Crystal; Space group; Case; Method; Remark; Electron-phonon coupling λ; lab value
Ti₂GeSi₃; C222₁; -; linear response in r2SCAN; -; 0.33; -
ZrAsTe; P4/nmm; -; linear response in r2SCAN; relaxed again to a c axis 7% longer than its try's; 0.27; -
Zr₂TaNb₆Pb; P4/mmm; -; linear response in r2SCAN; -; 1.23; -
hexagonal niobium diboride; -; spin-orbit: if heavy; linear response in r2SCAN; -; 0.81; electron–phonon coupling constant = 0.36 (polycrystal, by McMillan's formula, McMillan formula from calorimetric Tc and Debye temperature)
Sc4GeS3; R-3m; spin-orbit: if heavy; linear response in r2SCAN; -; 0.51; -
ScNb₂C₂N; I4/mmm; spin-orbit: if heavy; linear response in r2SCAN; -; 0.68; -
Ti₈N₇; P3̄m1; -; linear response in r2SCAN; -; 0.56; -
ZnAl₆Si₂; C2/m; spin-orbit: if heavy; linear response in r2SCAN; -; 0.72; -
Nb3As2Te2; R3m; -; linear response in r2SCAN; -; 0.60; -
Al₇B₁₈; R3̄m; spin-orbit: if heavy; linear response in r2SCAN; -; 0.46; -
Y₂Tc₃Si; P6₃/mmc; spin-orbit: if heavy; linear response in r2SCAN; -; 0.51; -
Ho₂Cu₂In; P4/mbm; -; linear response in r2SCAN; -; 0.57; -
zirconium dodecaboride; Fm3̄m; -; linear response in PBEsol; -; 0.56; -
Si3B11; Cm; spin-orbit: if heavy; linear response in r2SCAN; -; 0.53; -
Mg₃B₄H₂; P3̄m1; spin-orbit: if heavy; linear response in r2SCAN; -; 0.72; -
Ti₂Nb₄O; C2/m; spin-orbit: if heavy; linear response in r2SCAN; -; 1.02; -